Computed values

Calculations on Ba3Mn2S6 (I4/mmm) (spins alternating (110) planes) with HSE06 yield a largest spin moment on one atom of 3.805 μB. Calculations on alpha-TeVO4 (+1% biaxial strain in the (100) plane) with HSEsol yield a largest spin moment on one atom of 1.028 μB. With HSE06, we obtain for a sheet of CrS2 (remark: not the ground state) a largest spin moment on one atom of 2.795 μB. With r2SCAN, we obtain for Zn3InFeO6 (R3m) a largest spin moment on one atom of 4.118 μB. Calculations on LiCrTe2 (R-3m) with PBEsol yield a largest spin moment on one atom of 3.066 μB. Experimentally, LiCrTe2 (P-3m1) has an ordered moment of 2.36 μB (for Cr, 4 K, neutron powder diffraction). Calculations on Cd3MnTe4 (R3m) (spins ferromagnetic) with Hartree-Fock yield a largest spin moment on one atom of 4.752 μB. Calculations on Ti3Cu4 (I4/mmm) (+2.4% biaxial strain in the (001) plane) with LDA (VWN) (remark: doubtful: the smearing may have much effect on the result) yield a largest spin moment on one atom of 0.000 μB. Measurements on unstrained Ti3Cu4 (I4/mmm) find an ordered moment of 0.17 μB (single crystal, for Ti, 5 K, single-crystal neutron diffraction). With HLE17, we obtain for Rh4CoSi2 (R-3m) (spins up-up-down) a largest spin moment on one atom of 1.937 μB. With HSE06, we obtain for Rb2FeSe2O6 (R-3m) a largest spin moment on one atom of 3.695 μB. Calculations on BaMoPO6 (P312) with WC yield a largest spin moment on one atom of 0.738 μB. With HSE06, we obtain for NaMnO2 (P2/c) a largest spin moment on one atom of 3.715 μB. In the lab, NaMnO2 (C2/m) shows an ordered moment of 2.92 μB (for Mn). Calculations on OsS2Br12 (C2/m) with HSE12s yield a largest spin moment on one atom of 1.465 μB.